| compound | symmetry | case | functional | remark | result | expt. |
|---|---|---|---|---|---|---|
| trigonal WSnTe4 | P3m1 | - | vdW-DF-cx | - | density of states within about 0.2 eV of the Fermi level 0.574 states/eV per atom | - |
| hexagonal hafnium(IV) carbide | P63/mmc | initialized in the NiAs-type phase | LDA | doubtful: it includes the strain energy of another functional's geometry | energy relative to the rocksalt structure 572.7 meV/atom | - |
| orthorhombic AlB7As8 | Imm2 | - | LDA | - | computed band gap 0.25 eV | - |
| trigonal zirconium disulphide | P-3m1 | -1% biaxial strain parallel to (0001) | PBE+D3(BJ) | - | strain normal to the (0001) plane 0.382 % | - |
| tetragonal ordered Ga0.2Sc0.8N | I4/m | - | PBEsol | - | lowest optical phonon at the zone centre (negative if imaginary) 102.0 cm⁻¹; mean electronic relative permittivity 10.68 | - |
| monoclinic La2Mn3Ir3Ge4 | P2/m | - | r2SCAN | doubtful: it includes the strain energy of another functional's geometry | formation energy -0.55 eV per atom | - |
| triclinic SrP2Cr2O8 | P1 | - | PBE+U | - | volume 13.6 Å³ per atom | - |
| monoclinic BaPI | Cc | -1.2% biaxial strain parallel to (100) | PBEsol | - | volume 34.5 Å³ per atom | - |
| rock-salt gallium mononitride | Fm-3m | - | PBE | - | volume 9.8 Å³ per atom | GaN (P63mc): volume 11.52 Å³/atom (diffraction) |
| orthorhombic InGaAlP3 | C222 | - | GFN1-xTB (tight binding) | - | bulk modulus 72 GPa | - |
| trigonal In2AlAsSb2 | P3m1 | +3% biaxial strain parallel to (0001) | PBEsol | - | volume 32.0 Å³ per atom | - |
| B2 cobalt monoaluminide | - | ε_[111] = +4.5%, uniaxial | PBEsol | - | volume 11.6 Å³ per atom | - |
| orthorhombic AuNi9In2 | Cmmm | at p = 6 GPa | PBE | - | magnetic moment 0.23 μB per atom | - |
| anatase titanium(IV) oxide | - | +1.5% biaxial strain parallel to (100) | r2SCAN | - | hole mass (harmonic mean over directions) 1.506 m_e; energy relative to the unstrained cell 4.591 meV/atom; mean in-plane stress, positive in tension 4.139 GPa | unstrained TiO2 (anatase, I41/amd): hole mass 0.8 m_e |
| Fe3Ni2 | P4/mmm | +2% biaxial strain in the (001) plane, other dimensions held | PBEsol | - | mean distance to the nearest neighbour 2.491 Å; shortest distance from Fe to its first shell of neighbours 2.491 Å; longest distance from Fe to its first shell of neighbours 2.609 Å | - |
| orthorhombic Pb3SnTi2O9 | Pmm2 | +2.4% biaxial strain parallel to (010) | PBE | - | hole mass (harmonic mean over directions) 0.741 m_e; energy relative to the unstrained cell 4.651 meV/atom; mean in-plane stress, positive in tension 2.291 GPa | - |